Ba2 Ga1 O6 Sb1 (space group Fm-3m, cubic); PBEsol; atomic volume: 13.0 Å^3/atom
orthoenstatite-type magnesium metagermanate, -2.25% (001) biaxial strain; r2SCAN; atomic volume: 11.0 Å^3/atom [experimental value: unstrained MgGeO3 (C2/c): volume = 10.88 Å³/atom (293 K, diffraction)]
Mg1 Pb1 Se2 (space group P4/mmm, tetragonal); SevenNet-0 (machine-learned potential); heat of formation: -0.79 eV per atom
Ge1 Si5 (space group P-3m1, trigonal); PET-OMat-S (machine-learned potential); atomic volume: 20.9 Å^3/atom
ordered Ge0.125Si0.875 (space group Cm, monoclinic), -1.6% (010) biaxial strain; r2SCAN; lattice parameter a: 12.61 Å; length of lattice vector b: 3.897 Å; c: 6.584 Å; density: 2.807 g/cm³; ⟨d_NN⟩: 2.331 Å; shortest Ge–neighbor distance in the first coordination shell: 2.367 Å
strontium mononitride (SrN) (space group C2/m, monoclinic), under +6.75% shear between [100] and [010]; PBEsol; average DOS within approximately ±0.2 eV of the Fermi level: 0.520 states/eV per atom; strain energy: 6.002 meV atom⁻¹; shear stress τ: 1.372 GPa
MnFe5Ni2 (space group Pmmm); MACE-MPA-0 (machine-learned potential); atomic volume: 11.8 Å^3/atom
NbW2Ge2Si4 (space group Fmm2), -2.25% uniaxial strain along [010]; PBEsol; computed energy band gap: 0.00 eV
I5 In4 Na1 (space group R-3m, rhombohedral), +3.6% (0001) biaxial strain; HSE06; computed lowest direct band-gap energy E_dir: 2.142 eV
Al1 Au1 Cu2 (space group P4/mmm, tetragonal); SCAN+rVV10; average DOS within approximately ±0.2 eV of the Fermi level: 0.283 states/eV per atom; ⟨v_F⟩: 10.97 10⁵ m/s
SrAu2GeO4 (space group I222), -3% uniaxial strain along [010]; r2SCAN; atomic volume: 16.1 Å^3/atom
L12 CrPt3 (space group Pm-3m), +1.5% biaxial strain in the (110) plane; PBEsol; orbital contribution to the magnetic moment of the most magnetic element: 0.163 μB; strain energy: 9.003 meV atom⁻¹; avg. in-plane stress (+ = tension): 6.700 GPa
GdScP2 (space group R-3m); MACE-MPA-0 (machine-learned potential); minimum optical phonon frequency ω_min at the Γ point (imaginary modes negative): 138.0 cm⁻¹
Bi2 Ca1 Mg1 Rb2 (space group P-4m2, tetragonal); LDA (VWN); m_h* (harmonic average over directions): 0.692 m_0
S2 Se2 Te2 Zr3 (space group P-3m1, trigonal), +1% (0001) biaxial strain; r2SCAN+D3(BJ); ε_zz (z normal to the (0001) plane): -0.534 %
double perovskite Cs2NaTbCl6; PBEsol+U+D3(BJ); atomic volume: 29.0 Å^3/atom